| Formula | Space group | System | Theory | Volume [Å³ per atom] | experiment |
|---|---|---|---|---|---|
| cadmium zinc selenide (Cd$_{4}$ZnSe$_{5}$) | I$\bar{4}$, tetragonal | biaxial ε$_{∥}$ = -1.2%, (001) plane | Stillinger-Weber (force field) | 26.3 | - |
| zirconium titanium silicide (ZrTi$_{2}$Si$_{2}$) | P4/mbm, tetragonal | - | PET-OMat-S (machine-learned potential) | 16.4 | - |
| C$_{15}$H$_{10}$Se$_{2}$ | P$\bar{1}$, triclinic | - | r2SCAN+D3(BJ) | 10.9 | - |
| yttrium bismuth oxide (YBiO$_{3}$) | P$\bar{3}$m1, trigonal | - | MACE-MPA-0 (machine-learned potential) | 14.8 | - |
| Co$_{4}$Fe intermetallic | R$\bar{3}$m, rhombohedral | - | r2SCAN meta-GGA | 11.0 | - |
| gold copper oxide (AuCuO$_{2}$) | R$\bar{3}$m, rhombohedral | - | HSE06 hybrid DFT | 14.1 | - |
| C10H6N2Se2 | P-1 | - | PET-OMAD-S+D3(BJ) (machine-learned potential) | 11.6 | - |
| Co2NiCu2 | C2/m | -1% uniaxial strain along [010] | PET-OMat-S (machine-learned potential) | 11.2 | - |
| Sn$_{2}$Ge$_{2}$Si$_{3}$ | R3m, rhombohedral | - | r2SCAN meta-GGA | 24.8 | - |
| BiHBrI | P3m1, trigonal | - | SevenNet-0+D3(BJ) (machine-learned potential) | 24.9 | - |
| CoNi$_{3}$ intermetallic | P$\bar{6}$m2, hexagonal | biaxial ε$_{∥}$ = +0.5%, (0001) plane | GGA-PBEsol | 10.4 | - |
| tetragonal Fe2UP2 | P4/nmm | - | MACE-MPA-0 (machine-learned potential) | 13.4 | - |
| Mg3HgZn4Se8 | P3m1 | - | GGA-PBEsol | 24.6 | - |
| VAu$_{6}$Ni intermetallic | P4/mmm, tetragonal | - | GGA-PBEsol | 16.2 | - |
| Cr2InC | R3m | - | GGA-PBEsol | 12.1 | - |
| Ga3O | P6322 | - | r2SCAN meta-GGA | 15.4 | - |
| SrO (strontium monoxide) | P6$_{3}$/mmc, hexagonal | - | r2SCAN meta-GGA | 17.0 | SrO (Fm-3m): volume 17.19 Å³/atom (298 K, diffraction) |
| Ag$_{7}$Cu intermetallic | Fm$\bar{3}$m, cubic | - | MACE-MPA-0 (machine-learned potential) | 17.4 | - |
| RhCo$_{4}$Ni intermetallic | P3m1, trigonal | - | GGA-PBEsol | 11.1 | - |
| Ti$_{2}$Mo$_{2}$C$_{3}$N | R$\bar{3}$m, rhombohedral | - | r2SCAN+rVV10 | 10.0 | - |
| Ag$_{2}$HgPbS$_{2}$Te$_{2}$ | C2, monoclinic | +1% [010] uniaxial strain | MACE-MPA-0 (machine-learned potential) | 30.7 | - |
| PrTiGe | P4/nmm | +2.4% biaxial strain in the (100) plane | GGA-PBEsol | 21.4 | unstrained PrTiGe (P4/nmm): volume 22.24 Å³/atom (diffraction) |
| Sr$_{3}$Bi$_{2}$ (tristrontium dibismuthide) | P$\bar{3}$m1, trigonal | - | HSEsol | 39.3 | - |
| Mo$_{2}$Re$_{2}$S$_{7}$Se | P3m1, trigonal | pressure: 2 GPa | r2SCAN+D3(BJ) | 17.4 | - |